SnSiGeO₆ in P1 by rigid-ion Morse (force field) -> mean atomic volume 16.3 Å³/atom
CuPt-ordered GaP₀.₅As₀.₅ by PBE -> mean atomic volume 22.3 Å³/atom
ordered AlP₀.₂As₀.₈ in R3m by PET-OMat-S (machine-learned potential) -> mean atomic volume 23.0 Å³/atom
Pd4Ni2Sn2Ge in Pm by r²SCAN -> mean atomic volume 15.6 Å³/atom
BP in P6₃/mmc by rVV10 -> mean atomic volume 16.6 Å³/atom; vs experiment: BP (F-43m): volume = 11.68 Å³/atom (diffraction)
YIn2N3 in Immm by MACE-MPA-0 (machine-learned potential) -> mean atomic volume 13.6 Å³/atom
AlGa4P4Sb in Cm by PET-MAD-S 1.6 (machine-learned potential) -> mean atomic volume 21.8 Å³/atom
2H-SiC by PBEsol -> mean atomic volume 10.3 Å³/atom; vs experiment: volume = 10.34 Å³/atom (diffraction)